First-principles data

Compound & Space group & Functional & Average volume per atom [Å^3/atom] & observed \\
\hline
LaRu$_2$Si$_2$ & #139 & r2SCAN+rVV10 & 17.7 & - \\
MgN$_2$Nb$_2$O$_3$ & #63 & DFT-r2SCAN & 12.5 & - \\
inverse spinel Co$_2$NiO$_4$ & #91 & r2SCAN+U & 9.7 & - \\
CuHfSi$_2$ & #129 & r2SCAN+rVV10 & 14.9 & - \\
B$_2$CaLaN$_2$ & #38 & DFT-r2SCAN & 13.6 & - \\
AuCdHo & #189 & DFT-r2SCAN & 22.2 & - \\
Cs3Pt2Ge2Br & Pmmn & r2SCAN+rVV10 & 35.4 & - \\
SSeY & #129 & DFT-PBEsol & 20.5 & - \\
inverse perovskite Ca$_3$OSn & - & r2SCAN+rVV10 & 22.1 & volume 22.59 Å³/atom (diffraction) \\
IIrLa$_2$Os & #187 & r2SCAN+rVV10 & 28.8 & - \\
FGeSr & #166 & DFT-r2SCAN & 21.4 & - \\
CuLuSSe & #156 & DFT-r2SCAN & 21.0 & - \\